Calculated properties

compound; space group; system; method; remark; result; measured
tetragonal Ni₂GeSi; P4/nmm, #129; -3% biaxial strain in the (001) plane; PET-OMat-S (machine-learned potential); -; "energy relative to the unstrained cell 16.95 meV/atom; mean in-plane stress, positive in tension -7.453 GPa"; -
CaYLi2Sn2; P-3m1; -; GGA-PBEsol; -; lowest optical phonon at the zone centre (negative if imaginary) 90.01 cm⁻¹; -
α-tin(II) selenide; -; +2.4% shear strain between [100] and [010]; r2SCAN+rVV10; -; "mean distance to the nearest neighbour 2.755 Å; shortest distance from Se to its first shell of neighbours 2.755 Å; longest distance from Se to its first shell of neighbours 2.776 Å"; -
trigonal Ti₅Mo₄; P-3m1, #164; +1.2% biaxial strain in the (10-10) plane; GGA-PBEsol; -; theoretical band gap 0.00 eV; -
tetragonal Zn₂GePbP₄; I-4, #82; -; HSE; doubtful: it includes the strain energy of another functional's geometry; formation energy -0.14 eV/atom; -
orthorhombic Y₃TaO₇; Cmcm, #63; -; HSE; -; volume 13.1 Å³/atom; Y3TaO7 (C2221): volume = 13.17 Å³/atom (diffraction)
chromium gallium carbide MAX phase; -; -; SevenNet-0 (machine-learned potential); -; volume 11.2 Å³/atom; -
monoclinic CoPt₃Pd₄; C2/m, #12; -; r2SCAN+rVV10; -; magnetic moment 0.55 μB/atom; -
anosovite-type tantalum(V) nitride; -; -; WC; -; electron effective mass 0.39 m_e; -
monoclinic Cr₃WB₄; Pc, #7; +2.4% biaxial strain in the (001) plane, other dimensions held; PET-OMAD-S (machine-learned potential); -; "energy relative to the unstrained cell 20.29 meV/atom; mean in-plane stress, positive in tension 14.57 GPa"; -
tetragonal Nb₅MnRh₄; P4/mmm, #123; -; r²SCAN; -; theoretical band gap 0.00 eV; -
trigonal CoRuAl; P3m1, #156; -; GGA-PBEsol; -; "density 8.015 g/cm³; mean distance to the nearest neighbour 2.516 Å; lattice constant a 2.686 Å; lattice constant c 12.40 Å; mean distance from the Ru site to its 12 nearest neighbours 2.645 Å"; -
orthorhombic silver indium diselenide (AgInSe₂); Ama2, #40; -; r²SCAN; -; volume 28.2 Å³/atom; AgInSe2 (I-42d): volume = 27.27 Å³/atom (diffraction)
orthorhombic Cs₂HfO₃; Cmcm, #63; -; r2SCAN+D3(BJ); -; formation energy -2.74 eV/atom; -
trigonal MgZnO₂; P3m1, #156; -; rigid-ion Morse (force field); -; volume 11.8 Å³/atom; -
Ga2NSb; P3m1; -; GGA-PBEsol; -; volume 18.6 Å³/atom; -
hexagonal YNi₂Ga; P6₃/mmc, #194; -; r²SCAN; -; "lattice constant a 4.109 Å; lattice constant c 8.902 Å; density 7.041 g/cm³; mean distance to the nearest neighbour 2.509 Å; shortest distance from Ga to its first shell of neighbours 2.429 Å; longest distance from Ga to its first shell of neighbours 2.429 Å"; -
rhombohedral bismuth nickelate (BiNiO₃); R-3c, #167; -; r²SCAN; -; "density 9.549 g/cm³; mean distance to the nearest neighbour 2.019 Å; lattice constant a 5.445 Å; lattice constant c 12.83 Å; mean distance from the Bi site to its 9 nearest neighbours 2.569 Å"; -
monoclinic indium monoselenide (InSe); C2/m, #12; -1% biaxial strain in the (100) plane; PET-MAD-S 1.6+D3(BJ) (machine-learned potential); doubtful: it relaxed to a cell whose proportions differ from the given one's by over 8%; "energy relative to the unstrained cell 1.040 meV/atom; mean in-plane stress, positive in tension -0.600 GPa"; -
orthorhombic lutetium tantalate (LuTaO₄); Cmc2₁, #36; -; optPBE-vdW; doubtful: it includes the strain energy of another functional's geometry; formation energy -3.37 eV/atom; -
rhombohedral YCo₂NiGa₄; R-3m, #166; -; MACE-MPA-0 (machine-learned potential); -; lowest optical phonon at the zone centre (negative if imaginary) 88.55 cm⁻¹; -
FeOCl; P2/c; -; r2SCAN+rVV10; -; magnetic moment 0.00 μB/atom; -
trigonal Hf₃ZrSe₃Te₅; P3m1, #156; at 4 GPa; optPBE-vdW; -; density of states within about 0.4 eV of the Fermi level 0.277 states/eV per atom; -
monoclinic AuAg₂Bi₄; C2/m, #12; -; mBEEF; -; theoretical band gap 0.00 eV; -
orthorhombic MnRhIr₆; Fmmm, #69; -; r²SCAN; -; theoretical band gap 0.00 eV; -
Sn4GeS4Se6; P3m1; +3.6% uniaxial strain along [0001]; r2SCAN+D3(BJ); -; theoretical band gap 0.17 eV; -
monoclinic C₁₈H₁₄N₂O₂Te₂; P2₁/c, #14; -; r2SCAN+D3(BJ); -; formation energy -0.05 eV/atom; -
Cs2BaZn2S4; C2/m; -; GGA-PBEsol; without LO-TO splitting; highest zone-center phonon 315 cm-1; -
In6PN2Sb3; Cm; -; vdW-DF-cx; -; formation energy 0.16 eV/atom; -
ZrSeTe; P63mc; -; r2SCAN+D3(BJ); -; formation energy -1.31 eV/atom; -
trigonal TiW₃S₄Se₄; P3m1, #156; -; optB88-vdW; doubtful: it includes the strain energy of another functional's geometry; formation energy -0.86 eV/atom; -
tetragonal Pu₂SOF₂; P-4m2, #115; P-4m2 order with 100% unlike pairs; GGA-PBEsol; -; "largest spin moment on one atom 4.450 μB; energy relative to the P-4m2 order with 33% unlike pairs -120.7 meV/atom"; -